rhenium ditelluride [Pa-3], (110) facet, 6.9 Å film; PBEsol; specific surface energy: 1.15 J/m^2
monoclinic GaInO3, (100) facet, 6.5 Å film; SevenNet-0 (machine-learned potential); specific surface energy: 0.36 J/m^2
ScAlN2 [P3m1], (11-20) surface, 6.7 Å film; vdW-DF-C09 (remark: doubtful: it includes the strain energy of another functional's geometry); specific surface energy: 1.89 J/m^2
Al2InP3 [P3m1], V_Al× (site 2 of 2), 24-atom cell; HSE06 (remark: doubtful: the moment doesn't fit the electron count, so bands are partly filled on this k-mesh); calculated largest gap near EF: 1.132 eV; calculated electronic gap between occupied and empty levels: 0.000 eV; M_tot per cell: 1.5 μB; highest spin moment of any atom: 0.246 μB
K3TaNb2O9 [Amm2], neutral H interstitial, 30-atom cell, from the pure elements; r2SCAN; E_form: 0.78 eV
SrCu4As2 [R-3m], neutral Sr vacancy, 28-atom cell; r²SCAN+rVV10; electronic density of states near the Fermi level (within about 0.4 eV): 0.223 states/eV per atom
NbWS2Te2 [P3m1]; rVV10 (remark: doubtful: the average over energy may be far from the value at the Fermi level itself, and can even change the other way); electronic density of states near the Fermi level (within about 0.4 eV): 0.451 states/eV per atom
caesium triiodide [Pnma], (001) facet, 15.7 Å film; PBE; calculated Eg^dir: 1.933 eV [experiment: bulk CsI3 (Pnma): band gap 1.79 eV (single crystal)]
MgSr2H6 [P-3m1], V_Sr×, 27-atom cell, from the pure elements; PBEsol; E_form: 5.76 eV
AlGaInP3 [Imm2]; LDA; calculated Eg^dir: 1.359 eV
InGaAl2O6 [R3]; PBE; cell volume per atom: 10.1 Å³ per atom
CdZn2SSe2 [P1]; MACE-MPA-0 (machine-learned potential); ΔEf: -0.70 eV atom⁻¹
CdY2Se4 [I41/amd], As_Se, 1 in 16; PBEsol; unit cell dimension a: 8.186 Å; c-axis length: 11.70 Å; average of the 4 shortest interatomic distances from the doping site: 2.780 Å; change in cell volume per atom: -0.051 %
Al12Sb3PAs8 [Cm]; r2SCAN (remark: doubtful: it includes the strain energy of another functional's geometry); ΔE_mix vs. Imm2 Al3PAs2 and Imm2 Al3SbAs2: 7.061 meV/atom
MoNb [Cmmm], (100) facet, 6.5 Å film; PBEsol; electronic density of states near the Fermi level (within about 0.2 eV): 1.857 states/eV per atom
gray As [R-3m], (11-20) surface, 17.1 Å film; vdW-DF2 (remark: doubtful: it includes the strain energy of another functional's geometry); specific surface energy: 0.64 J/m^2
PtSTe [P-3m1], Cl_Te, 1 in 8; PET-MAD-S 1.6 (machine-learned potential) (remark: doubtful: it includes the strain energy of another functional's geometry); substitution energy E_sub: -0.70 eV
CdO [F-43m], (110) surface, 7.3 Å film; PBE; specific surface energy: 0.69 J/m^2 [experiment: CdO (Fm-3m): mean surface energy 0.5 J/m² (rough surface enthalpy from heat of dissolution of powder, heat of solution calorimetry)]
Ag3LiBr4 [C2/m]; PET-MAD-S 1.6 (machine-learned potential); cell volume per atom: 23.4 Å³ per atom
Ca4GeN4 [P21/c], Pb_Ge, 1 in 4; r2SCAN (remark: doubtful: it includes the strain energy of another functional's geometry); substitution energy E_sub: 3.33 eV
MgO [Fm-3m], (001) surface, 8.5 Å film; HSE06; conduction band minimum below the vacuum level: 1.47 eV [experiment: MgO (Fm-3m): electron affinity 1 eV]
corundum-type diindium trioxide [R-3c]; r2SCAN; calculated largest gap near EF: 1.809 eV; calculated electronic gap between occupied and empty levels: 1.809 eV [experiment: optical gap 3.7 eV (corundum (α))]
LaSc3N4 [Cmmm], neutral N vacancy (next to 2 La and 4 Sc), 32-atom cell; HSE06 (remark: doubtful: the moment doesn't fit the electron count, so bands are partly filled on this k-mesh); calculated largest gap near EF: 0.769 eV; calculated electronic gap between occupied and empty levels: 0.000 eV; M_tot per cell: 1.25 μB; highest spin moment of any atom: 0.043 μB
MoW3Se7Te [P3m1], V_Se× (site 6 of 7), 36-atom cell, from the pure elements; PET-OMat-S (machine-learned potential) (remark: doubtful: it includes the strain energy of another functional's geometry); E_form: 2.88 eV